Simulation summary

Cu2GeSe3 (space group Cc), uniaxial [100] strain of -0.5%
functional: HSE06
computed bandgap: 0.45 eV
experiment: unstrained Cu2GeSe3 (Cc): band gap = 0.81 eV (300 K, optical absorption edge)

ZnPb3STe3 (space group R3m)
functional: HSE06
remark: doubtful: it includes the strain energy of another functional's geometry
enthalpy of formation: -0.36 eV/atom

Al7P2Bi3Sb2 (space group Cm)
functional: OFR2
electron band mass: 0.10 m0

Sn4TeS7 (space group R3m), on the lattice of Mo4TeS7
functional: HSE06
computed bandgap: 0.00 eV

Fe5WSi4 (iron tungsten silicide) (space group P4/mmm)
functional: PET-OMat-S (machine-learned potential)
elastic stiffness constant C44: 128.6 GPa
isotropic Poisson ratio (VRH): 0.273
polycrystalline longitudinal sound velocity: 6.974 km/s
S-wave velocity of the polycrystalline material: 3.899 km/s
ΘD (elastic): 581.2 K

CaV2O4 (calcium vanadium oxide) (space group Pnma)
functional: MS-PBEl
largest local magnetic moment (spin contribution): 1.909 Bohr magnetons
experiment: ordered moment = 1.06 μB (CaFe2O4 type, powder, for V, 4.2 K, neutron diffraction)

CrRuIrGa intermetallic (space group R3m), uniaxial [1-100] strain of -2%
functional: HSE06
magnetic moment: 0.00 μB per atom

CrAu2 (space group I4/mmm), +1.2% uniaxial strain along [001]
functional: r2SCAN+rVV10
magnetic moment: 0.00 μB per atom

ZrTaCoSi2 (zirconium tantalum cobalt silicide) (space group I-4m2)
functional: PBEsol
unit-cell edge length a: 3.768 Å
unit cell dimension c: 10.94 Å
calculated density: 8.279 g/cm³
mean nearest-neighbor separation: 2.485 Å

TaPCl (space group Cm), -2% (001) biaxial strain
functional: rev-vdW-DF2
computed bandgap: 0.00 eV

Mo3VS7Se (space group P3m1), lattice fixed to that of VSn3S7Se
functional: TM
N(E) within ~0.4 eV of EF: 0.876 states/eV per atom
spin polarisation in the vicinity of the Fermi level: 59.59 %
largest local magnetic moment (spin contribution): 1.825 Bohr magnetons

Pb7S6Te (space group R-3m)
functional: BLYP
remark: doubtful: it includes the strain energy of another functional's geometry
enthalpy of formation: -0.55 eV/atom

USi3 (uranium silicide) (space group Pm-3m), +1.5% (001) biaxial strain
functional: PBEsol
N(E) within ~0.2 eV of EF: 0.799 states/eV per atom
average band velocity magnitude at EF: 4.213 10⁵ m/s
energy relative to the unstrained structure: 6.312 meV per atom
⟨σ∥⟩ (tension positive): 4.120 GPa

Tl2PdS2 (thallium palladium sulfide) (space group Cmc2_1)
functional: LDA
remark: doubtful: it includes the strain energy of another functional's geometry
enthalpy of formation: -0.33 eV/atom

CdI2-type ZrTe2, uniaxial [11-20] strain of +1%
functional: r2SCAN
N(E) within ~0.2 eV of EF: 0.219 states/eV per atom
average band velocity magnitude at EF: 3.793 10⁵ m/s

TaRuAgAl intermetallic (space group F-43m)
functional: r2SCAN
enthalpy of formation: -0.11 eV/atom

FeWCl7 (space group P1)
functional: LDA
largest local magnetic moment (spin contribution): 3.337 Bohr magnetons

SrHfSe3 (space group Amm2)
functional: PET-MAD-S 1.6 (machine-learned potential)
remark: without LO-TO splitting
highest phonon wavenumber at q = 0 (without LO–TO splitting): 217 1/cm

Ge2SeTe, 2D form
functional: HSE12s
computed bandgap: 0.87 eV

Sr3MnFeO7 (strontium manganese iron oxide) (space group Cmcm)
functional: SevenNet-l3i5 (machine-learned potential)
remark: not the ground state
volume per atom: 13.0 Å3/atom

La4Ir3Cu intermetallic (space group Pmm2)
functional: OFR2
remark: doubtful: it includes the strain energy of another functional's geometry
enthalpy of formation: -0.65 eV/atom

GaBN2 (space group P-4m2), -1% uniaxial strain along [110]
functional: SCAN+rVV10
volume per atom: 8.3 Å3/atom

CrP2Se6 (space group R3)
functional: TM
remark: doubtful: the average over energy may be far from the value at the Fermi level itself, and can even change the other way
spin polarisation in the vicinity of the Fermi level: 83.60 %

Y3PdZn2 intermetallic (space group P4/mmm), uniaxial [001] strain of -1.2%
functional: r2SCAN
computed bandgap: 0.00 eV